[HSE06@PBE] GaAl5P4As2 in Cm: computed electronic band gap = 2.28 eV
[HSE06] Ba6 Bi3 N2 in #139 (remark: doubtful: it relaxed to a cell whose proportions differ from the given one's by over 8%): computed electronic band gap = 0.00 eV
[DSH] delafossite silver aluminum oxide in #166, -2.4% uniaxial deformation along [1-100]: computed electronic band gap = 3.28 eV [expt.: unstrained AgAlO2 (3-layer polytype, R-3m): band gap 3.2 eV (powder, diffuse reflectance)]
[r²SCAN] WO2 in Pbca: computed electronic band gap = 0.00 eV
[r²SCAN] La3BiSe2 in P-3m1, at 1 GPa: computed electronic band gap = 0.00 eV
[HSEsol] lanthanum orthoferrite in #167, ↑↓↑↓ spin order: computed electronic band gap = 3.49 eV
[AK13] Be1 Mg2 Se1 Te2 in #44, +2.4% biaxial strain in (010), no Poisson relaxation: computed electronic band gap = 3.30 eV
[HSE06] ReB2 in P63/mmc: computed electronic band gap = 0.00 eV
[HSE06] Mn2 Mo1 N1 in #160: computed electronic band gap = 0.00 eV
[HSE12] NbI5 in P-1, at 8 GPa: computed electronic band gap = 0.81 eV [expt.: NbI5 (phase not stated) at ambient pressure: band gap 1.0 eV]
[LAK] Au2 Pb1 Se4 Si1 in #23: computed electronic band gap = 1.87 eV
[r²SCAN] Al1 Mo4 Ti1 W2 in #160, +2% uniaxial deformation along [0001]: computed electronic band gap = 0.00 eV
[HSE06] Ca1 Ge1 O7 Si1 Zr1 in #1, -0.8% (001) biaxial strain: computed electronic band gap = 6.51 eV
[PBEsol+D3(BJ)] ordered KLi2Sb0.5As0.5 in #25, +1.5% (001) biaxial strain: computed electronic band gap = 1.00 eV
[HSEsol] Mo9 Ta2 Ti1 in #71, at the lattice parameters of Hf2TiMo9: computed electronic band gap = 0.00 eV
[r²SCAN] AgPd2Zn in Fm-3m: computed electronic band gap = 0.00 eV
[HSE06] paramelaconite (Cu4O3) (remark: doubtful): computed electronic band gap = 1.82 eV [expt.: Cu4O3 (I41/amd): optical gap 1.37 eV (the onset of strong absorption, above a weaker tail, at room temperature, by optical absorption, on a film)]
[r2SCANh] C6 F15 P1 in #148, at 1.5 GPa: computed electronic band gap = 6.04 eV
[r2SCAN+rVV10] Mn3 Sn1 in #194: computed electronic band gap = 0.00 eV
[HSEsol] sanmartinite (zinc tungstate): computed electronic band gap = 4.38 eV
[r²SCAN] silicon in #12, +3.6% biaxial strain in (010), no Poisson relaxation: computed electronic band gap = 0.80 eV [expt.: unstrained Si (phase not stated): band gap 1.1 eV (indirect, bulk)]
[PBEsol0] PbCd2Se3 in P3m1: computed electronic band gap = 2.16 eV
[HSEsol] RbKNaAgF6 in F-43m, on the lattice of RbKNaCuF6: computed electronic band gap = 0.00 eV
[PBEsol] PdNi in Cmcm, spins ferromagnetic: computed electronic band gap = 0.00 eV
[PBEsol] RhAs in Pnma, -1.6% uniaxial strain along [001]: computed electronic band gap = 0.00 eV [expt.: unstrained RhAs (B31, Pnma): band gap 0 eV (a metal, no gap)]
[HISS] Au2 Pd1 Y4 Zn1 in #166, +1% uniaxial deformation along [11-20]: computed electronic band gap = 0.00 eV
[HSE06] Re1 S2 Se2 V1 in #187: computed electronic band gap = 0.00 eV
[HSE06] B4 Ga1 P4 Sb1 in #44 (remark: doubtful): computed electronic band gap = 0.40 eV
[HSE06] Br2 Cl4 Rb2 S1 in #139: computed electronic band gap = 2.56 eV
[HSEsol] Al1 Sn1 V6 in #147: computed electronic band gap = 0.00 eV
[LDA (VWN)] Ga1 S1 Te1 Tl1 in #156: computed electronic band gap = 0.00 eV
[r2SCAN+D3(BJ)] C18H8N4O2 in #14, at 1 GPa: computed electronic band gap = 1.43 eV